Computed values

| Compound | Symmetry | Case | Theory | Remark | Result | measured |
|---|---|---|---|---|---|---|
| CdI2-type PtO<sub>2</sub> | - | - | r2SCAN | - | CBM effective mass 0.87 m₀ | - |
| MnP-type RhGe | - | - | PET-MAD-S 1.6 (machine-learned potential) | - | E<sub>f</sub> -0.57 eV/atom | formation enthalpy = -110 kJ/mol (by direct synthesis calorimetry) |
| WAs | Pnma | - | r2SCAN | - | V/N 16.3 Å3/atom | - |
| CuCNSe | P6<sub>3</sub>mc | - | r2SCAN | - | hole effective mass (harmonic mean over directions) 0.581 m₀ | - |
| Ti<sub>3</sub>Zn | Pm-3m | - | TM | doubtful: it includes the strain energy of another functional's geometry | E<sub>f</sub> -0.11 eV/atom | - |
| ScCu4Sn | F-43m | - | r2SCAN | - | V/N 14.6 Å3/atom | - |
| MnNiS<sub>2</sub> | P-4m2 | - | rev-vdW-DF2 | - | electronic DOS in a window of about ±0.4 eV centered on the Fermi energy 0.694 states/eV per atom | - |
| Ti2Pd2SiGe | Pmc21 | 4 + 4 superlattice | r2SCAN | - | mean Ge–neighbor distance (9 nearest neighbors) 2.619 Å | - |